Calculations on CuCa₂PS in P6₃/mmc with r2SCAN yield a volume per atom of 20.2 A^3/atom. Calculations on barium magnesium chloride (Ba₂MgCl₆) in I4/mmm with r2SCAN+rVV10 yield a volume per atom of 25.9 A^3/atom. Calculations on lithium nickel silicide (Li₂Ni₃Si₄) in P3̄m1 with r2SCAN yield a ΔEf of -0.30 eV atom⁻¹. With r2SCAN, we obtain for CaPd₃ intermetallic in Pm3̄m an intrinsic resistivity at 300 K of 11.7 uOhm cm. Calculations on cesium thallium bismuth fluoride (CsTl₂BiF₆) in Pmmm with HSE06 yield a ΔEf of -2.21 eV atom⁻¹. With r2SCAN+rVV10, harmonic, we obtain for potassium sodium barium antimonide (K₂Na₂BaSb₂) in R3̄m (element: Ba) a r2SCAN wavenumber of the lowest Γ-point optical phonon (negative when imaginary) of 63 cm-1, a highest Γ-point phonon frequency without LO-TO splitting (r2SCAN) of 182 cm-1, a softest cell-doubling zone-boundary phonon in r2SCAN (imaginary frequencies given as negative) of 16 cm-1, a softest unstable phonon frequency calculated with the r2SCAN functional (negative, or 0 if there is none) of 0 cm-1, an ω_max (r2SCAN) of 194 cm-1 and a r²SCAN mean phonon frequency of 102 cm-1. Calculations on LiSbN₂ in R3̄m with r2SCAN yield a net spin moment of 0.00 μB/atom. Calculations on GaSeBr in Pca2₁ with a calculation of effective masses (r2SCAN on HSE06+D3's structure, without spin-orbit coupling) yield an average hole effective mass of 1.69 m₀, a DOS effective mass of electrons mde of 0.36 m₀, an electron effective mass in the lightest direction of 0.30 m₀, a largest principal value of the conduction-band effective mass tensor of 0.44 m₀, a CB to CB+1 separation ΔE at the CBM k-point of 0.44 eV and a hole density-of-states effective mass of 2.50 m₀. Calculations on strontium tin phosphide (SrSnP) in P4/nmm with PBEsol yield an electron-phonon-coupling-weighted log-average phonon energy of 9.2 meV, a λL (clean limit) of 58 nm, a ξ_clean of 1361 nm and a λ⟨ω²⟩ of 79 meV². With PBEsol, we obtain for Al₆Si₄Sb in R3̄c a volume per atom of 17.5 A^3/atom. With r2SCAN, we obtain for gamma-zirconium monohydride a highest zone-centre vibrational wavenumber excluding the longitudinal-optical (LO) shift of 1316 cm-1, a frequency of the lowest-lying optical mode of 150 cm-1 and a frequency of H vibrating in phase with its periodic images of 1230 cm-1. With r2SCAN+rVV10, we obtain for SnSbTe in P-3m1 a volume per atom of 32.4 A^3/atom. Calculations on platinum beryllium silicide (PtBeSi) in F4̄3m with r2SCAN yield a net spin moment of 0.00 μB/atom. Calculations on Li2SrMnF6 in R3 with r2SCAN+U yield a volume per atom of 11.4 A^3/atom. Calculations on lautite (CuAsS) with HSE06 yield a computed Eg (direct) of 0.86 eV, a ρ_calc of 4.80 g/cm3 and an energy above the convex hull of competing phases of -42 meV per atom. In the lab, CuAsS (lautite, Pna21) shows a density of 4.9 g/cm³ (measured). Calculations on CaMg₅Pd₂ intermetallic in Amm2 (wavelength: 532, thickness: 10) with PBEsol yield a CIE 1976 colour parameter b* of 13, a metric chroma (C*) of 13, a fraction of incident solar radiation absorbed by a flat surface of 20 %, a luminous transmittance in daylight (10 nm film) of 45 %, a spectral bandwidth of optical hyperbolicity of 0.00 eV and a reflectance contrast between polarisations at 532 nm of 3 points. Calculations on RbSbBr2F2 in P21/m with r2SCAN yield a highest zone-centre vibrational wavenumber excluding the longitudinal-optical (LO) shift of 532 cm-1. With r2SCAN, we obtain for NaHgPb intermetallic in P6̄m2 a volume per atom of 27.5 A^3/atom. Calculations on LiReO₄·H₂O in P1̄ with HSE06 yield a computed Eg (direct) of 5.80 eV. Calculations on celsian (barium aluminum silicate) with r2SCAN yield a volume per atom of 14.2 A^3/atom. In the lab, BaAl2Si2O8 (P21/c) shows a volume of 14.35 Å³/atom (diffraction). With r2SCAN+rVV10, we obtain for aurous iodide (AuI) in I4₁/amd a DOS effective mass of electrons mde of 0.23 m₀, an electron effective mass in the lightest direction of 0.19 m₀, a largest principal value of the conduction-band effective mass tensor of 0.26 m₀, a CB to CB+1 separation ΔE at the CBM k-point of 0.71 eV, a hole density-of-states effective mass of 1.23 m₀ and a lowest hole effective mass in any crystal direction of 0.77 m₀. Calculations on PtRhO4 in Cmmm with r2SCAN yield a volume per atom of 10.6 A^3/atom. With an optimally tuned hybrid with spin-orbit coupling, we obtain for Li4CdP2 in Pmm2 a computed bandgap energy of 2.06 eV. Calculations on Ge₂SiTe₃ in P3m1 with r2SCAN yield an electron effective mass in the lightest direction of 0.09 m₀, a largest principal value of the conduction-band effective mass tensor of 0.32 m₀, a DOS effective mass of electrons mde of 0.63 m₀, a CB to CB+1 separation ΔE at the CBM k-point of 0.27 eV, a minimum interband spacing to the next-higher band over near-edge electron states of 0.18 eV and a lowest hole effective mass in any crystal direction of 0.16 m₀.